Simulation summary

Formula & Symmetry & Case & Theory & Remark & Result & observed \\
\hline
rhombohedral MnMgBa$_3$O$_6$ & R$\bar{3}$c & - & r²SCAN & - & maximum local spin moment 2.920 Bohr magnetons & - \\
monoclinic CoIr$_2$O$_6$ & C2/c & - & PBE+U & - & maximum local spin moment 2.660 Bohr magnetons & - \\
tetragonal MnLiAsO$_4$ & I$\bar{4}$ & - & GGA-PBE & - & maximum local spin moment 4.423 Bohr magnetons & - \\
orthorhombic FeLu$_4$Ge$_8$ & Pmm2 & - & GGA-PBE & - & maximum local spin moment 0.790 Bohr magnetons & - \\
CsMnCrF6 & Imma & - & r²SCAN & - & maximum local spin moment 4.600 Bohr magnetons & - \\
orthorhombic AlNi$_2$AsO$_6$ & Cmcm & - & r²SCAN & - & maximum local spin moment 1.690 Bohr magnetons & - \\
orthorhombic CoCs$_2$Se$_2$ & Ibam & (100) plane strained biaxially by -0.8% & GGA-PBEsol & not the ground state & maximum local spin moment 2.139 Bohr magnetons; avg. in-plane stress (+ = tension) 0.098 GPa & - \\
rhombohedral VCo$_2$Ca$_7$O$_{12}$ & R32 & - & r²SCAN & - & maximum local spin moment 1.020 Bohr magnetons & - \\
rhombohedral Ti$_2$NiMnO$_6$ & R3 & - & PBE+U & - & maximum local spin moment 4.580 Bohr magnetons & - \\
orthorhombic Cu$_3$Co & Cmmm & (001) plane strained biaxially by -1.5% & GGA-PBEsol & - & maximum local spin moment 1.289 Bohr magnetons; strain energy 5.634 meV/atom; avg. in-plane stress (+ = tension) -5.294 GPa & - \\
rhombohedral Al$_4$CoRhNb$_2$ & R$\bar{3}$m & under an applied pressure of 12 GPa & GGA-PBE & - & maximum local spin moment 1.175 Bohr magnetons & - \\
orthorhombic Mn$_5$LaP$_3$ & Cmcm & - & GGA-PBE & - & maximum local spin moment 1.810 Bohr magnetons & - \\
monoclinic W$_2$CoFeO$_8$ & P2 & - & PBE+U & - & maximum local spin moment 3.577 Bohr magnetons & - \\
monoclinic CrCd$_2$P$_2$O$_9$ & Cc & - & PBE+U & - & maximum local spin moment 2.180 Bohr magnetons & - \\
rutile-type CoF$_2$ & - & (001) plane strained biaxially by -2.4% & GGA-PBE & - & maximum local spin moment 2.587 Bohr magnetons; strain energy 7.020 meV/atom; avg. in-plane stress (+ = tension) -3.531 GPa & unstrained CoF2 (rutile, P42/mnm): ordered moment = 2.57 μB (powder, for Co, neutron diffraction) \\
CdMnO2 & R-3m & +1.5% biaxial strain in the (0001) plane & GGA-PBE & not the ground state & maximum local spin moment 4.413 Bohr magnetons; strain energy 3.283 meV/atom; avg. in-plane stress (+ = tension) 3.017 GPa; mean Fermi velocity ⟨v$_F$⟩ 2.402 10⁵ m/s & - \\
orthorhombic CoCdF$_4$ & Cmmm & [001], [100] shear strain component = +3% & PBEsol+U & - & maximum local spin moment 2.836 Bohr magnetons & - \\
tetragonal FeCl$_2$ & P4$_2$/mnm & - & PBE+U & not the ground state & maximum local spin moment 3.594 Bohr magnetons & FeCl2 (R-3m): ordered moment = 4.2 μB (for Fe, 4.2 K) \\
monoclinic Cr$_2$Br$_5$ & C2/c & - & GGA-PBE & - & maximum local spin moment 3.412 Bohr magnetons & - \\
Hf2FeCo3 & P63/mmc & - & GGA-PBE & - & maximum local spin moment 1.910 Bohr magnetons & - \\
elpasolite FeNaK$_2$F$_6$ & - & - & GGA-PBE & - & maximum local spin moment 4.155 Bohr magnetons & - \\
tetragonal RuPdEuAs$_2$ & P4/nmm & - & WC & - & maximum local spin moment 6.655 Bohr magnetons & - \\
orthorhombic MnPtRb$_3$O$_4$ & Cmcm & - & PBE+U & - & maximum local spin moment 3.780 Bohr magnetons & - \\
SnCrTe$_3$ & - & two-dimensional crystal & GGA-PBEsol & - & maximum local spin moment 2.996 Bohr magnetons & - \\
orthorhombic RuPbSe$_4$ & Cmmm & - & HSE & - & maximum local spin moment 1.374 Bohr magnetons & - \\
orthorhombic MnGeO$_4$ & Cmmm & +2% (001) biaxial strain, out-of-plane dimension fixed & GGA-PBE & - & maximum local spin moment 2.620 Bohr magnetons; strain energy 9.353 meV/atom; avg. in-plane stress (+ = tension) 7.862 GPa & - \\
orthorhombic CrEu$_2$C$_4$ & Ibam & - & PBE+U & - & maximum local spin moment 6.670 Bohr magnetons & - \\
triclinic VNaOH$_3$ & P$\bar{1}$ & - & GGA-PBE & not the ground state; doubtful & maximum local spin moment 0.726 Bohr magnetons & - \\
rhombohedral Pb$_4$Ni$_3$SrO$_{12}$ & R3 & - & PBE+U & - & maximum local spin moment 1.770 Bohr magnetons & - \\
H$_2$MnO$_2$ & - & two-dimensional crystal, +1% equibiaxial in-plane strain & GGA-PBEsol & - & maximum local spin moment 4.492 Bohr magnetons; strain energy 0.653 meV/atom; mean in-plane stress (σ$_{xx}$ + σ$_{yy}$)/2 (negative in compression) 0.736 N/m & - \\
orthorhombic CrCoNaO$_4$ & Pmmn & - & PBE+U & - & maximum local spin moment 2.110 Bohr magnetons & - \\
rhombohedral MnCs$_4$As$_2$Cl$_{12}$ & R$\bar{3}$m & uniaxial [1$\bar{1}$00] strain of -0.75% & GGA-PBE & - & maximum local spin moment 4.653 Bohr magnetons & - \\